First-principles data

YHfSn (P4/nmm)
functional: r²SCAN
mean atomic volume: 26 Å^3/atom

Cu16In7ZrO32 (C2)
functional: r2SCAN+U
mean atomic volume: 10 Å^3/atom

Sr6Co4O13 (Cmmm)
functional: r²SCAN
mean atomic volume: 13 Å^3/atom

LiFe6Ge5 (R-3m)
functional: r²SCAN
mean atomic volume: 13 Å^3/atom
experiment: volume = 13.38 Å³/atom (diffraction)

Ho2CuSi3 (Fmmm)
functional: r²SCAN
mean atomic volume: 18 Å^3/atom

ZrTi2Sn (Cmcm), no spin
functional: r²SCAN
mean atomic volume: 19 Å^3/atom

rutile tungsten(IV) oxide
functional: r²SCAN
mean atomic volume: 11 Å^3/atom
experiment: WO2 (P21/c): volume = 11.09 Å³/atom (diffraction)

C4P2F12 (P21/c)
functional: r2SCAN+rVV10
mean atomic volume: 13 Å^3/atom

Ni5SiP (P4/mmm)
functional: r²SCAN
mean atomic volume: 11 Å^3/atom

Sc4NiCuSi6 (Fmm2)
functional: r²SCAN
mean atomic volume: 16 Å^3/atom

LaPd2O4 (I41/a), spin-restricted
functional: r²SCAN
mean atomic volume: 13 Å^3/atom

TiSe (titanium(II) selenide) (P63/mmc)
functional: PBEsol
mean atomic volume: 16 Å^3/atom
experiment: volume = 17.06 Å³/atom (diffraction)

CaEuN2 (C2/m)
functional: r2SCAN+rVV10
mean atomic volume: 17 Å^3/atom

WCo (P63/mmc)
functional: PBEsol
mean atomic volume: 13 Å^3/atom

CaCuAs2O7 (P21/c)
functional: PBEsol
mean atomic volume: 13 Å^3/atom
experiment: volume = 12.97 Å³/atom (diffraction)

Cu2CdSnTe3S (Cm)
functional: HSE06+D3
mean atomic volume: 27 Å^3/atom

Ge12Si52C (Cmm2), spin-restricted
functional: r²SCAN
mean atomic volume: 20 Å^3/atom

Zr5CN4 (R-3m)
functional: PBEsol
mean atomic volume: 12 Å^3/atom

Bi2Se (P-3m1)
functional: r2SCAN+D4
mean atomic volume: 32 Å^3/atom

AgCuCdSnSe4 (I-4)
functional: HSE06+D3
mean atomic volume: 25 Å^3/atom

Mg8Zn3SnTe12 (P1)
functional: r2SCAN+rVV10
mean atomic volume: 33 Å^3/atom

CrGe15Te8Se8 (P1)
functional: r2SCANh
mean atomic volume: 26 Å^3/atom

NiIr3Si2 (P21/m)
functional: r²SCAN
mean atomic volume: 13 Å^3/atom

ordered Rh2W0.875Mo0.125O6 (Fmmm)
functional: r²SCAN
mean atomic volume: 11 Å^3/atom

Ca7Cu16ZnS16 (C2)
functional: r²SCAN
mean atomic volume: 17 Å^3/atom

shandite-type Co3Sn2S2
functional: r²SCAN
mean atomic volume: 15 Å^3/atom
experiment: volume = 15.54 Å³/atom (diffraction)

Mn5Co3 (Cmmm)
functional: r²SCAN
mean atomic volume: 12 Å^3/atom

NbRh3Al2 (P4/mmm)
functional: r²SCAN
mean atomic volume: 14 Å^3/atom

LiSr2Pt4Si3 (P-4m2)
functional: r²SCAN
mean atomic volume: 18 Å^3/atom

Ag2In2TeS3 (C2)
functional: r²SCAN
mean atomic volume: 27 Å^3/atom

Pd5Zn2P (Pbam)
functional: r²SCAN
mean atomic volume: 14 Å^3/atom

Cs3BAs2 (C2/c)
functional: r²SCAN
mean atomic volume: 40 Å^3/atom